DFT results

Compound  Space group  lab value  Functional  Average volume per atom [A^3/atom]
ordered In0.25Ga0.25Al0.5Sb  Amm2  -  DFT-PBEsol  30.4
Ir3Mo  Pm-3m  Ir3Mo (P63/mmc): volume 14.29 Å³/atom (diffraction)  DFT-PBEsol  14.3